PBE run on TaTiC2 (space group P-4m2) finished: average DOS within approximately ±0.2 eV of the Fermi level = 0.363 states/eV per atom, average v_F = 5.364 10⁵ m/s
PBEsol run on TiTaNbAl5 (space group P4/mmm) finished: bulk modulus B = 132 GPa
LDA run on antiperovskite Ca3NSb finished: atomic volume = 21.4 Å3/atom [experiment: volume = 22.87 Å³/atom (diffraction)]
RPBE run on rock-salt CdTe (space group Fm-3m) finished: calculated energy band gap = 0.00 eV [experiment: CdTe (F-43m): band gap = 1.44 eV]
PBEsol run on wurtzite aluminum arsenide finished: calculated energy band gap = 1.63 eV [experiment: AlAs (F-43m): band gap = 2.16 eV]
PBE run on hexagonal close-packed yttrium, (11-20) plane strained biaxially by +1.5% finished: atomic volume = 33.7 Å3/atom [experiment: unstrained Y (P63/mmc): volume = 33.01 Å³/atom (diffraction)]
PBE+D3(BJ) run on CuAu-ordered Ga0.5Al0.5N, +2.4% (001) biaxial strain, out-of-plane dimension fixed finished: hole effective mass (harmonic mean over directions) = 0.494 mₑ
PET-OMat-S (machine-learned potential) run on MoRuRhAl (space group P4mm) finished: bulk modulus B = 226 GPa
SCAN run on vacancy-ordered double perovskite rubidium hexachloroplatinate(IV) (remark: doubtful: it includes the strain energy of another functional's geometry) finished: ΔH_f = -1.51 eV/atom [experiment: formation enthalpy = -1245.6 kJ/mol (298 K)]
PBE+D3 run on α-lithia, (111) plane strained biaxially by +1.2% finished: atomic volume = 7.9 Å3/atom [experiment: unstrained Li2O (Fm-3m): volume = 8.18 Å³/atom (diffraction)]
PBEsol run on TaVC (space group P3m1) (remark: without LO-TO splitting) finished: highest Γ-point phonon frequency = 670 1/cm
LDA run on sodium indate (space group R-3m), -0.5% [0001] uniaxial strain (remark: doubtful) finished: hole effective mass (harmonic mean over directions) = 1.414 mₑ